PbGe5 [P-4m2, no. 115]; HSE06; ΔHf 0.1 eV per atom
MoLi2NaF6 [R-3, no. 148], ε_[0001] = -3%, uniaxial; LC-ωPBE; mean atomic volume 12 Å^3/atom
AgY2Mg [P4/mmm, no. 123]; vdW-DF3-opt1; average DOS within approximately ±0.2 eV of the Fermi level 0.948 states/eV per atom; average electron speed at the Fermi level 2.557 10⁵ m/s; Voigt–Reuss–Hill shear modulus 28.73 GPa; aggregate Young's modulus Y (VRH) 73.64 GPa; C11 84.12 GPa; C12 50.51 GPa
Sn2Si3C3 [Pm, no. 6], with the lattice vectors of Ge2Si3C3; r2SCAN; average DOS within approximately ±0.2 eV of the Fermi level 0.192 states/eV per atom
GaGe2Sb [I-42d]; r2SCAN; lowest zone-centre optic mode frequency (negative when imaginary) 64.73 1/cm; lattice thermal conductivity at 300 K, averaged over x, y and z 21.11 W/(m·K); κph(300 K) perpendicular to the c axis 21.14 W/(m·K); κL,c(300 K) 21.05 W/(m·K); lattice thermal conductivity (κxx + κyy + κzz)/3 at 300 K with one isotope per element 22.02 W/(m·K)
rock-salt ZrC [Fm-3m, no. 225], +1.5% (110) biaxial strain; HSE06; lowest zone-centre optic mode frequency (negative when imaginary) 366.4 1/cm
GaAl3N2P2 [P3m1]; PBEsol; Voigt–Reuss–Hill shear modulus 51.42 GPa; aggregate Young's modulus Y (VRH) 134.1 GPa; C11 178.6 GPa; C12 71.79 GPa; C13 75.35 GPa; C33 234.4 GPa
AlGa3N4 [P-43m]; LDA; mean atomic volume 11 Å^3/atom
MoVSi3Ge [Cm, no. 8]; HSE06 (remark: without LO-TO splitting); highest-frequency Γ mode without LO–TO splitting 413 1/cm
W2S [P4/nmm, no. 129]; r²SCAN+D3(BJ); crystallographic density Dx 13.65 g/cm^3; mean nearest-neighbor separation 2.557 angstrom; lattice parameter a 3.148 angstrom; lattice parameter c 9.814 angstrom; mean first-shell distance at the W site 2.792 angstrom
ZnNaAs [P4/nmm, no. 129]; r2SCAN; crystallographic density Dx 4.503 g/cm^3; mean nearest-neighbor separation 2.726 angstrom; lattice parameter a 4.139 angstrom; lattice parameter c 7.030 angstrom; mean Zn-site bond distance (CN = 4) 2.575 angstrom; vs expt.: a = 4.176 Å
ScGdO3 [Pnma, no. 62], ε_[100] = +1%, uniaxial; PBEsol; lattice parameter a 5.773 angstrom; lattice parameter b 7.872 angstrom; lattice parameter c 5.430 angstrom; crystallographic density Dx 6.735 g/cm^3; mean nearest-neighbor separation 2.116 angstrom; shortest center-to-vertex distance in the Sc coordination polyhedron 2.078 angstrom; vs expt.: ScGdO3 (orthorhombic perovskite, Pnma): a = 5.745, b = 7.931, c = 5.481 Å (Pnma setting, powder X-ray diffraction, on the paper's own axes); unstrained ScGdO3 (perovskite, Pnma): density 6.638 g/cm³ (from unit-cell volume)
V3HfN4 [Pmm2, no. 25]; PBEsol; K0 320 GPa
TaScO4 [C2/c, no. 15], with the lattice vectors of LuTaO4; HSE06; computed Eg (direct) 5.453 eV
Pd2PtHf [P4/mmm, no. 123]; LDA; mean atomic volume 15 Å^3/atom
Li3Sb [Fm-3m, no. 225]; evGW0@PBEsol; computed band gap 1.4 eV; vs expt.: band gap 1.25 eV (β)